Simulation summary

Within DFT (r2SCAN), NaAu2 (Fd-3m) is found to have a share of sunlight that a flat surface absorbs of 32 %, a plasmonic quality −ε1/ε2 at 555 nm of 1.76, a reflectance at 555 nm of 77 %, a transmittance of daylight through a film 10 nm thick of 49 % and a contrast of the reflectance between polarisations at 555 nm of 0 points.
Within PBEsol, Reuss's bound at 300 K, CaZn2Si2 (I4/mmm) is found to have a Reuss bulk modulus at 300 K by PBEsol of 72 GPa.
Within r²SCAN+rVV10, Ag$_{2}$TeBr$_{6}$ (C2/m) is found to have a net moment of 0.00 μB/atom.
Within DFT (PBEsol), PdGaO$_{2}$ (R$\bar{3}$m) is found to have a resistivity at 300 K of a square wire 8 nm wide of 12.3 μΩ cm.
RbF3 (R-3m) was studied in r²SCAN+rVV10, where its volume equals 15.9 Å³/atom.
Cu2ZnGeTe4 (Pmm2) was studied in r²SCAN+rVV10, where its energy of formation equals -0.18 eV/atom.
Within a learned potential, quasi-harmonic to first order, on a structure that the potential relaxed and DFT didn't, Tm2AgGe2 (P4/mbm) is found to have a mean linear thermal expansion at 300 K by a learned potential of 14.2 10⁻⁶/K, a mean Grüneisen parameter at 300 K by a learned potential of 1.92, a thermal pressure coefficient at 300 K by a learned potential of 3.75 MPa/K, a thermal expansion along a at 300 K by a learned potential of 20.8 10⁻⁶/K, a thermal expansion along b at 300 K by a learned potential of 20.8 10⁻⁶/K and a thermal expansion along c at 300 K by a learned potential of 1.1 10⁻⁶/K.
bismuth sulfide iodide (BiSI) (Pnma) was studied in DFT (r2SCAN), where its mean electron mass equals 0.52 m_e.
Within r²SCAN+rVV10, cadmium silicon arsenide (CdSiAs$_{2}$) (Pna2$_{1}$) is found to have a density-of-states mass of the electrons of 0.09 mₑ, an electron mass in the lightest direction of 0.09 mₑ, an electron mass in the heaviest direction of 0.11 mₑ, an electrons' distance to the next band at their edge of 0.29 eV, a density-of-states mass of the holes of 0.56 mₑ and a hole mass in the lightest direction of 0.16 mₑ.
In the lab, Ba2In2O5 (Ima2) shows an optical gap of 2.94 eV (at an unstated temperature, by diffuse reflectance spectroscopy, on a polycrystal). barium indate (Ba$_{2}$In$_{2}$O$_{5}$) (Ima2) was studied in hybrid DFT (HSE06), where its theoretical band gap equals 2.19 eV.
Measurements on RbLuO2 (R-3m) find a density of 7.6 g/cm³. Within DFT (r2SCAN), RbLuO2 (R-3m) is found to have a density of 7.47 g/cm³, an energy above competing phases of -98 meV/atom and a cohesive energy of 5.64 eV/atom.
Within r²SCAN+D4, GaAsCl$_{8}$ (F$\bar{4}$3m) is found to have an energy of formation of -0.92 eV/atom.
bismuth nickel manganese oxide (Bi$_{2}$NiMnO$_{6}$) (R3) was studied in r²SCAN+U, where its mean electron mass equals 0.70 m_e.
CsGeI3 (R3m) was studied in hybrid DFT (HSE06), where its energy of formation equals -0.90 eV/atom.
CaMgTl (P$\bar{6}$2m) was studied in DFT (r2SCAN), where its energy of formation equals -0.38 eV/atom.
Within hybrid DFT (HSE06), Cs$_{2}$K$_{2}$HgS$_{2}$ (P3m1) is found to have a theoretical band gap of 2.09 eV.